With PBEsol+D3(BJ), we obtain for alpha-N (Pa-3) (4.5 GPa) an atomic volume of 14.2 A^3/atom. Calculations on CdI2-type SiS2 with DFT-HSE06 yield a calculated lowest direct bandgap of 2.896 eV. With vdW-DF3-opt2, we obtain for orthorhombic AuRbH2I4 (I222) a mh* (harmonic average over directions) of 0.963 m₀. With PET-OMat-S (machine-learned potential), we obtain for orthorhombic AlGa2N2As (Imm2) an atomic volume of 14.7 A^3/atom. Calculations on tetragonal LuAsO4 (I41/amd) with DFT-r2SCAN yield a K0 of 154 GPa. Calculations on CuSiAsSe (R3m) with DFT-r2SCAN yield an atomic volume of 20.7 A^3/atom. Calculations on ZnSiO3 (Amm2) with revTPSS yield a CBM effective mass of 0.40 m₀. With DFT (LDA), we obtain for rhombohedral BiSr2SbO6 (R-3) (2 GPa) a calculated lowest direct bandgap of 3.049 eV. Calculations on RbNiSbF6 (P3) with DFT-r2SCAN (remark: doubtful) yield a mh* (harmonic average over directions) of 6.196 m₀. With SevenNet-0 (machine-learned potential), we obtain for chalcopyrite MgGeP2 (biaxially strained by +1% in the (100) plane) an atomic volume of 22.8 A^3/atom. Calculations on trigonal ZnHgMg4O6 (P-3m1) with mBJ yield a mh* (harmonic average over directions) of 1.815 m₀ and a median energy of optical excitations of 10.24 eV. Calculations on orthorhombic Mo4TaHf (Cmmm) with DFT-r2SCAN yield a heat of formation of -0.14 eV atom⁻¹. Calculations on tetragonal HfSiO4 (I41/amd) (sheared by +4.5% between the [110] and [001] axes) with DFT-PBEsol yield a lowest zone-centre optic mode frequency (negative when imaginary) of 133.8 cm-1, an isotropic average of the lattice thermal conductivity tensor at 300 K of 17.50 W/m·K, a κL perpendicular to c at 300 K of 17.05 W/m·K, a κL,c(300 K) of 18.38 W/m·K and an average lattice thermal conductivity of the isotopically pure crystal at 300 K of 17.59 W/m·K. In the lab, unstrained HfSiO4 (I41/amd) shows a thermal conductivity of 13.3 W/(m K) (polycrystal, 97.6% dense, 303 K, laser flash and hot disk) and a thermal conductivity of 11 W/(m K) (polycrystal, 295 K). With MS2, we obtain for NiPdIn4 (P4/mmm) an atomic volume of 20.3 A^3/atom. With DFT-r2SCAN, we obtain for tetragonal BiSnCa2 (P4/mmm) an atomic volume of 29.4 A^3/atom. Calculations on trigonal V2WTaC4 (P3m1) with DFT-PBEsol yield a K0 of 325 GPa. Calculations on rhombohedral Al2AgNi (R3m) with PET-OMat-S (machine-learned potential) yield an elastic modulus C44 of 42.11 GPa, a Voigt-Reuss-Hill Poisson ratio ν_VRH of 0.332, a polycrystalline P-wave velocity of 5.061 km s⁻¹, a S-wave velocity of the polycrystalline material of 2.537 km s⁻¹ and an elastic-constant Debye temperature TD of 343.4 K. Calculations on tetragonal ordered Ge0.2Sn0.8Se0.2Te0.8 (I4mm) with HISS yield a calculated band gap Eg of 0.53 eV. Calculations on kesterite-type SnZnCu2Se4 (biaxially strained by +2% in the (001) plane) with DFT-PBEsol yield a strain energy Es of 3.930 meV/atom and a direction-averaged in-plane stress σip (positive for tension) of 1.376 GPa. With PET-MAD-S 1.6 (machine-learned potential), we obtain for orthorhombic GaZnNO (Pmc21) an isotropic average of the lattice thermal conductivity tensor at 300 K of 39.73 W/m·K and an average lattice thermal conductivity of the isotopically pure crystal at 300 K of 41.66 W/m·K. With vdW-DF-C09, we obtain for CaAg4P2 (Cmmm) (-0.8% biaxial strain in the (001) plane) a DOS near EF (about ±0.2 eV) of 0.248 states/eV per atom, a strain energy Es of 0.918 meV/atom and a direction-averaged in-plane stress σip (positive for tension) of -1.089 GPa. Calculations on hexagonal GaBNAs (P-6m2) (0.5 GPa) with rev-vdW-DF2 yield an atomic volume of 16.0 A^3/atom. With vdW-DF-C09, we obtain for Cd2HgZnS4 (R3m) (+1% uniaxial strain along [1-100]) an atomic volume of 23.9 A^3/atom. With EAM (force field), we obtain for Ta3W5 (Im-3m) an isotropic shear modulus μ (Hill approximation) of 116.4 GPa, an E_Hill of 303.8 GPa, an elastic modulus C11 of 391.9 GPa, an elastic modulus C12 of 194.3 GPa, an elastic modulus C44 of 129.8 GPa and a Voigt-Reuss-Hill Poisson ratio ν_VRH of 0.305.